Simulation summary

MACE-MPA-0 (machine-learned potential) run on Sc2PBr3 [P4/mmm, #123] finished: VRH shear modulus G = 31.81 GPa, VRH-averaged elastic modulus E = 79.31 GPa, stiffness matrix element C11 = 112.4 GPa, stiffness matrix element C12 = 25.06 GPa, stiffness matrix element C13 = 8.43 GPa, stiffness matrix element C33 = 163.5 GPa
PBE run on CsLaHf2O6 [P4/mmm, #123] finished: crystal density = 8.315 g/cm^3, average nearest-neighbour interatomic distance = 2.241 Å, unit cell dimension a = 4.168 Å, lattice constant c = 8.334 Å, average distance from the La site to its 12 nearest neighbors = 2.807 Å
r2SCAN run on Co2MnNi3O8 [R-3m] finished: magnetic moment per atom = 0.07 μB/atom
PBEsol run on FePtPdNi [Pmmm, #47], +2.4% biaxial strain in the (100) plane finished: atomic volume = 13.3 Å³/atom
PBE run on TiVC2 [P4/mmm, #123] finished: crystal density = 5.342 g/cm^3, average nearest-neighbour interatomic distance = 2.113 Å, unit cell dimension a = 3.006 Å, lattice constant c = 4.226 Å, average distance from the V site to its 6 nearest neighbors = 2.121 Å
PET-OMat-S (machine-learned potential) run on ordered ZnSe0.5Te0.5 [P3m1, #156], -0.75% biaxial strain in the (11-20) plane finished: lowest Γ-point phonon frequency excluding acoustic modes (imaginary reported as negative) = 41.88 1/cm
MACE-MPA-0 (machine-learned potential) run on Ba2CaHf3O9 [P4/mmm, #123] finished: atomic volume = 14.5 Å³/atom
vdW-DF run on PbZrO3 [Amm2, #38], -3% biaxial strain in the (001) plane, other dimensions held finished: harmonic average of the effective mass of holes over crystal directions = 0.573 m_e
PBE0@PBE run on MgZnSi2N4 [P21] finished: theoretical minimum vertical band gap = 6.230 eV
PBE run on Y3Ni4Sn2Ge2 [Immm, #71] finished: formation energy per atom = -0.62 eV atom⁻¹
RPBE run on Hf4CrN5 [I4/m, #87] (remark: doubtful: it includes the strain energy of another functional's geometry) finished: formation energy per atom = -1.25 eV atom⁻¹
PET-OMAD-S (machine-learned potential) run on Ag3In3BiSb [Pmm2] (remark: without LO-TO splitting) finished: highest phonon wavenumber at q = 0 (without LO–TO splitting) = 159 1/cm
PBEsol run on one-dimensional long-period superstructure PdCu3 [P4/mmm, #123] finished: atomic volume = 12.2 Å³/atom [experiment: PdCu3 (P4mm): volume = 12.61 Å³/atom (diffraction)]
r2SCAN run on HfWSe5 [Pmn2_1, #31], at 2.5 GPa finished: mean density of states in a window of roughly ±0.4 eV centred on E_F = 0.402 states/eV per atom
r2SCAN run on B4N3P [Cm, #8], +3.6% shear strain between [010] and [100] finished: harmonic average of the effective mass of holes over crystal directions = 0.343 m_e, E(ε) − E(0) = 7.076 meV atom⁻¹, shear stress = 8.560 GPa
MACE-MPA-0 (machine-learned potential) run on PbMoO3Se [Amm2] finished: lowest Γ-point phonon frequency excluding acoustic modes (imaginary reported as negative) = -75.92 1/cm
PBEsol run on MnFe2Ni9 [Cmmm, #65], -1.5% biaxial strain in the (100) plane finished: maximum first-shell Ni–neighbour separation r_max = 2.527 Å, relative change in the (100) interplanar spacing = 1.161 %
PBEsol run on ZnSeO3 [Pbca, #61], +2.25% uniaxial strain along [100], other dimensions held finished: E(ε) − E(0) = 1.735 meV atom⁻¹, uniaxial tensile stress (negative in compression) = 2.132 GPa
PBEsol run on Ge2SiN4 [Imma, #74] finished: unit cell dimension a = 5.705 Å, unit-cell edge length b = 5.731 Å, lattice constant c = 8.092 Å, crystal density = 5.759 g/cm^3, average nearest-neighbour interatomic distance = 1.902 Å, minimum distance from Ge to its nearest neighbors = 1.880 Å
RPBE run on TiO2 [Fm-3m, #225], on the lattice of ZrO2 finished: effective mass of electrons = 0.98 m_e [experiment: unstrained TiO2 (anatase, I41/amd): electron mass = 1 m_e (single crystal)]
HSE06 run on ScVI6 [P-31m, #162] finished: magnetic moment per atom = 0.25 μB/atom
LDA (VWN) run on AsSbSeTe2, two-dimensional crystal finished: theoretical minimum vertical band gap = 0.870 eV
LDA run on TaNbO5 [I4mm] finished: theoretical minimum vertical band gap = 1.248 eV
MACE-MPA-0+D3(BJ) (machine-learned potential) run on TaNb2P3 [Cm, #8] finished: atomic volume = 15.1 Å³/atom